{"formula": "Li4SrSb2", "sg": "R-3m, rhombohedral", "case": "+4.5% shear strain between [1-100] and [0001]", "xc": "hybrid DFT (HSE06)", "computed E_gap [eV]": 1.0}
{"formula": "FePt2Cu", "sg": "P4/mmm, tetragonal", "xc": "hybrid DFT (HSE06)", "magnetic moment [Bohr magnetons per atom]": 1.0}
{"formula": "BaPbSO6", "sg": "P312, trigonal", "xc": "PET-MAD-S 1.6 (machine-learned potential)", "G_Hill [GPa]": 38.32, "VRH Young's modulus [GPa]": 101.9, "single-crystal elastic constant C11 [GPa]": 197.7, "single-crystal elastic constant C12 [GPa]": 114.2, "single-crystal elastic constant C13 [GPa]": 55.13, "single-crystal elastic constant C33 [GPa]": 115.8}
{"formula": "delafossite YCuO2", "sg": "R-3m, rhombohedral", "xc": "DFT (r2SCAN)", "formation energy [eV/atom]": -2.6}
{"formula": "BaCaHf2O6", "sg": "Imm2, orthorhombic", "xc": "DFT (LDA)", "remark": "doubtful", "directional harmonic mean hole mass ⟨1/m_h*⟩⁻¹ [mₑ]": 2.318}
{"formula": "h-boron nitride", "sg": "P6_3/mmc, hexagonal", "case": "+1.5% shear strain between [11-20] and [1-100]", "xc": "DFT (LDA)", "computed direct band gap [eV]": 4.453, "experiment": "BN (hexagonal (layered), P63/mmc): smallest direct gap = 6.42 eV (film, 300 K, photocurrent excitation spectroscopy)"}
{"formula": "ScIrCoAl", "sg": "I-4m2, tetragonal", "xc": "PET-OMat-S (machine-learned potential)", "atomic volume [Å³ per atom]": 14}
{"formula": "NbRuFe4", "sg": "F-43m, cubic", "xc": "DFT (PBEsol)", "min. optical phonon freq. at Γ (imag. as negative) [cm^-1]": 145.2}
{"formula": "In4AuSb5", "sg": "I-4", "xc": "r2SCAN+D3(BJ)", "DOS within ~0.2 eV of E_F [states/eV per atom]": 0.359}
{"formula": "Ti5MoAu2", "sg": "P-4m2", "xc": "DFT (PBEsol)", "computed E_gap [eV]": 0.0}
{"formula": "KInO2", "sg": "Pna2_1, orthorhombic", "xc": "DFT (PBEsol)", "G_Hill [GPa]": 17.94, "VRH Young's modulus [GPa]": 45.75, "Voigt-Reuss-Hill Poisson ratio ν_VRH": 0.275, "v_L (polycrystal) [km s⁻¹]": 3.635, "shear sound speed (polycrystalline) [km s⁻¹]": 2.025}
{"formula": "TiSnTe4", "sg": "P3m1, trigonal", "case": "-0.75% biaxial strain in the (0001) plane", "xc": "DFT (LDA)", "computed E_gap [eV]": 0.0}
{"formula": "SnSiO4", "sg": "Cmmm", "xc": "hybrid DFT (HSE06)", "computed direct band gap [eV]": 4.105}
{"formula": "Al3P2As", "sg": "Imm2, orthorhombic", "case": "+1% biaxial strain in the (100) plane", "xc": "GFN1-xTB (tight binding)", "atomic volume [Å³ per atom]": 22}
{"formula": "ZrSn2C3", "sg": "Imm2, orthorhombic", "xc": "EV93", "directional harmonic mean hole mass ⟨1/m_h*⟩⁻¹ [mₑ]": 0.619}
{"formula": "YAuOS", "sg": "Cmme, orthorhombic", "xc": "MACE-MPA-0+D3(BJ) (machine-learned potential)", "atomic volume [Å³ per atom]": 17}
{"formula": "PtAsTe", "sg": "Pmn2_1, orthorhombic", "xc": "vdW-DF-cx", "DOS within ~0.2 eV of E_F [states/eV per atom]": 0.504}
{"formula": "KTlPdClBr3", "sg": "Pm, monoclinic", "xc": "SCAN+rVV10", "Tl2PdClBr3–K2PdClBr3 mixing energy (Amm2 endmembers as reference) [meV per atom]": 1.502}
{"formula": "RuIr2Cu", "sg": "P4/mmm", "xc": "hybrid DFT (HSE06)", "compression modulus [GPa]": 293}
{"formula": "VRu2Zn", "sg": "P4/mmm, tetragonal", "case": "-1.5% uniaxial strain along [110]", "xc": "DFT (r2SCAN)", "cell parameter a [Å]": 2.968, "cell length c [Å]": 6.010, "density [g/cm^3]": 9.989, "mean nearest-neighbor separation [Å]": 2.552, "shortest Zn–neighbor distance in the first coordination shell [Å]": 2.599, "distance from Zn to its farthest first-shell neighbor [Å]": 2.627}
{"formula": "GaPOS3", "sg": "P1, triclinic", "case": "-1.2% uniaxial strain along [001]", "xc": "vdW-DF", "atomic volume [Å³ per atom]": 22}
{"formula": "nitrogen", "sg": "P-1, triclinic", "case": "at 2 GPa", "xc": "HSE06+D3", "computed E_gap [eV]": 8.7, "experiment": "N2 (Pa-3): optical gap = 8.5 eV (film, 6 K, VUV absorption)"}
{"formula": "MgSc2N", "sg": "R-3m, rhombohedral", "xc": "vdW-DF", "formation energy [eV/atom]": -1.1}
{"formula": "CsPbO6I", "sg": "P312", "case": "at 5 GPa", "xc": "revPBE0", "computed direct band gap [eV]": 4.168}
{"formula": "ScRh3B2", "sg": "P6/mmm, hexagonal", "case": "+3% shear strain between [0001] and [1-100]", "xc": "DFT (PBEsol)", "DOS within ~0.2 eV of E_F [states/eV per atom]": 0.435, "strain energy [meV per atom]": 4.057, "shear stress σ_s [GPa]": 3.495}
{"formula": "Mg2CdZn3O6", "sg": "P3m1, trigonal", "case": "-1.6% biaxial strain in the (10-10) plane", "xc": "DFT (r2SCAN)", "cell length c [Å]": 14.81, "density [g/cm^3]": 6.322, "mean nearest-neighbor separation [Å]": 2.115, "shortest Zn–neighbor distance in the first coordination shell [Å]": 2.100, "distance from Zn to its farthest first-shell neighbor [Å]": 2.191, "lattice strain Δd/d_0 of the (10-10) planes [%]": 1.378}
{"formula": "Zn3Ga", "sg": "I4/mmm", "xc": "DFT (r2SCAN)", "basal-plane resistivity scaling figure of merit (ρ_0λ) [10⁻¹⁶ Ω m²]": 5.952, "ρλ along the c-axis [10⁻¹⁶ Ω m²]": 6.212}
{"formula": "Au3Pd", "sg": "Fmmm", "xc": "EAM (force field)", "ω_max(Γ) of the simulation cell [cm^-1]": 148.2}
{"formula": "MgCu2SiTe3Se", "sg": "Cm, monoclinic", "xc": "hybrid DFT (HSE06)", "atomic volume [Å³ per atom]": 26}
{"formula": "In2Bi", "sg": "P6_3/mmc, hexagonal", "xc": "HISS+SOC", "DOS within ~0.2 eV of E_F [states/eV per atom]": 0.372}
{"formula": "half-Heusler CuMgBi", "sg": "F-43m", "xc": "DFT (r2SCAN)", "remark": "without LO-TO splitting", "highest Γ-point phonon frequency [cm^-1]": 190}
{"formula": "La2Zn3Al", "sg": "Cm, monoclinic", "xc": "DFT (r2SCAN)", "intrinsic resistivity at 300 K [μΩ·cm]": 68}